Within DFT (PBE), a (110) film of Fe3Ga (thickness ≈ 8 Å) is found to have a density of states within about 0.2 eV of the Fermi level of 0.924 states/eV per atom, a spin polarisation near the Fermi level of -39.74 % and a largest spin moment on one atom of 2.511 μB.
Within PBE+D3(BJ), copper aluminate spinel is found to have a net magnetic moment of 0.1 μB per atom.
Within DFT (PBE), a (11-20) film of ordered Mg0.2Zn0.8S (~8 Å thick, indexed on the ordered crystal's axes, outermost S replaced by O) is found to have an electron affinity of 3.8 eV.
Within DFT (PBE), silver thiophosphate (Ag3PS4) (space group Pmn21) is found to have a calculated band gap of 1.2 eV. In the lab, Ag3PS4 (Pmn21) shows a band gap of 2.43 eV (powder, diffuse reflectance).
Within DFT (PBEsol), Sc3TiN4 (space group Pm-3m) (remark: doubtful: it includes the strain energy of another functional's geometry) is found to have an energy of mixing from ScN and TiN in the Fm-3m structure of 10.35 meV/atom.
L12 AlNi3 was studied in DFT (PBE), where its density of states within about 0.4 eV of the Fermi level equals 0.862 states/eV per atom, its spin polarisation near the Fermi level equals -31.64 %, its shear modulus (Hill average) equals 85.79 GPa, its Young's modulus (Hill average) equals 222.2 GPa, its largest spin moment on one atom equals 0.259 μB and its energy of mixing from Ni and Al in the Fm-3m structure equals -435.1 meV/atom. Experimentally, it has a shear modulus of 77 GPa (γ', polycrystalline average), a Young's modulus of 203.1 GPa (L1_2) and an ordered moment of 0.075 μB (cubic Cu3Au type (L1_2), for Ni, magnetisation).
ordered Zr2Ta0.5Nb0.5WC4 (space group P-1) was studied in DFT (PBEsol), where its formation energy equals -0.7 eV per atom.
Within DFT (PBEsol), Al_Si in GeSi2O6 (space group C2) (12.5% Al-doped) is found to have a lattice constant a of 8.704 Å, a lattice constant b of 4.980 Å, a lattice constant c of 5.520 Å, a mean distance from the doped site to its 4 nearest neighbours of 1.746 Å and a change in volume per atom of 2.008 %.
Within PBE+SOC, a sheet of BiSc3Se2TeS3 (remark: doubtful: it includes the strain energy of another functional's geometry) is found to have an energy of mixing from BiSc3Se2Te4 and BiSc3Se2S4 as such sheets of -6.878 meV/atom.
A vanadium atom occupying a Ti lattice site in SnTiS4 (space group P-3m1) (1 of 4 replaced) was studied in PBE+D3(BJ), where its largest spin moment on one atom equals 0.974 μB.
A sheet of Sn2PtS3Se3 (space group Cm) (N = 2 layers) was studied in HSE06@PBE (remark: doubtful), where its ionization potential equals 6.3 eV.
The (111) face of palladium (Pd) (space group Fm-3m) (11.2 Å slab) was studied in DFT (PBEsol), where its surface energy equals 1.7 J/m². In experiments on Pd (fcc, Fm-3m), the mean surface energy is 2.1 J/m².
Ni_Fe in bcc iron (space group Im-3m) (1 of 32 replaced) was studied in DFT (PBEsol), where its density of states within about 0.4 eV of the Fermi level equals 0.969 states/eV per atom, its spin polarisation near the Fermi level equals 23.73 %, its net spin moment of the cell equals 67.2 μB and its largest spin moment on one atom equals 2.224 μB.
A sheet of SnPtSe4 was studied in HSE06 hybrid DFT, where its calculated band gap equals 1.6 eV.
ordered Na0.75Li0.25Cl (space group Pm-3m) was studied in r2SCAN meta-GGA, where its highest zone-centre vibration of the computed cell equals 226.1 cm⁻¹.
Within r2SCAN meta-GGA, the (100) surface of NiFe (space group C2/m) (16.2 Å film) is found to have a net magnetic moment of 1.7 μB per atom.